First-principles data

magnesium telluride MgTe [F-43m], -1% uniaxial strain along [110] by GGA-PBEsol => volume 33.3 Å³ per atom [expt.: unstrained MgTe (P63mc): volume = 33.00 Å³/atom (diffraction)]
rhombohedral Sb [R-3m], -0.5% biaxial strain in the (11-20) plane by HSE12 => calculated band gap 0.00 eV [expt.: unstrained Sb (amorphous): band gap = 0.1 eV]
Nb-Ta-W compound NbTaW [Imma] by HSE => density of states within about 0.2 eV of the Fermi level 0.317 states/eV per atom
Li$_{2}$SiSe$_{3}$ [Cc] by LDA (remark: doubtful) => hole mass (harmonic mean over directions) 0.643 m_e
ordered MgSe$_{0.125}$S$_{0.125}$Te$_{0.75}$ [Pm], -1% uniaxial strain along [010] by r²SCAN => lowest optical phonon at the zone centre (negative if imaginary) 42.50 cm⁻¹
HInS$_{2}$ [R3m] by MACE-MPA-0 (machine-learned potential) => shear modulus (Hill average) 8.62 GPa, Young's modulus (Hill average) 23.75 GPa, elastic constant C11 79.07 GPa, elastic constant C12 51.05 GPa, elastic constant C13 12.32 GPa, elastic constant C33 31.74 GPa
Zr-Pt-Ga compound ZrPtGa [P6$_{3}$/mmc] by SOGGA => calculated band gap 0.00 eV
Li-Pd-Al compound Li$_{2}$PdAl [F-43m] by r²SCAN => volume 13.9 Å³ per atom [expt.: volume = 13.72 Å³/atom (diffraction)]
Cu$_{2}$MgSiSeSTe$_{2}$ [Cm] by MACE-MPA-0 (machine-learned potential) => energy of formation -0.43 eV per atom
Sr4ZnCd [Cmmm] by PET-MAD-S 1.6 (machine-learned potential) => shear modulus (Hill average) 12.39 GPa, Young's modulus (Hill average) 30.13 GPa, highest zone-centre vibration of the computed cell 116.8 cm⁻¹, Poisson's ratio (Hill average) 0.216, longitudinal speed of sound in a polycrystal 3.023 km/s, transverse speed of sound in a polycrystal 1.819 km/s
Pt-Ni compound PtNi$_{4}$ [I4/m], -1.5% uniaxial strain along [110] by GGA-PBEsol => volume 11.4 Å³ per atom
PbB2Se2S2 [C2] by r²SCAN => density 5.127 g/cm³, mean distance to the nearest neighbour 2.139 Å, lattice constant a 8.956 Å, lattice constant b 7.424 Å, lattice constant c 5.331 Å, β of the conventional cell 124.5 °
Hf-Ir-Al compound HfIr$_{5}$Al$_{4}$ [P4/mmm] by vdW-DF2 => volume 15.4 Å³ per atom
calcium aluminum carbide CaAl$_{2}$C$_{2}$ [P-3m1] by GGA-PBEsol => bulk modulus 130 GPa
beryllium zinc sulfide Be$_{3}$Zn$_{2}$S$_{5}$ [R3m] by TASK => calculated band gap 3.85 eV
PbCd$_{2}$SSe$_{2}$ [P-3m1] by optB88-vdW => volume 24.5 Å³ per atom